Computed values

| formula | symmetry | system | functional | volume [Å³ per atom] | observed |
|---|---|---|---|---|---|
| hexagonal close-packed titanium | - | - | r2SCAN meta-GGA | 17 | volume 17.64 Å³/atom (diffraction) |
| HfZrTiAlN | Amm2 | 1 + 1 superlattice | DFT (PBEsol) | 16 | - |
| lanthanum(III) sulfide (La2S3) | P21/m | - | PET-OMat-S (machine-learned potential) | 27 | La2S3 (Pnma): volume 25.78 Å³/atom (diffraction) |
| NiPdB | P4/nbm | (2+2) SL | r2SCAN meta-GGA | 10 | - |
| ordered GaP0.5Sb0.5 | Cm | - | r2SCAN meta-GGA | 24 | - |
| 3R-molybdenum(IV) selenide | R3m | - | rev-vdW-DF2 | 20 | - |
| LaScPd2InGa | P2/m | (1+1) SL | DFT (PBEsol) | 21 | - |
| molybdic oxide (MoO3) | P63 | - | r²SCAN-L | 12 | MoO3 (Pnma): volume 12.69 Å³/atom (diffraction) |